| crystal | symmetry | lab value | functional | calculated Eg (direct) [eV] |
|---|---|---|---|---|
| YbNbO4 | C2/c | optical gap 4.9 eV (from a fit with excitons, not a Tauc plot, at room temperature, by diffuse reflectance, on a powder) | r2SCAN | 0.94 |
| Cs2KAlAs2 | Ibam | - | HSE06 | 1.58 |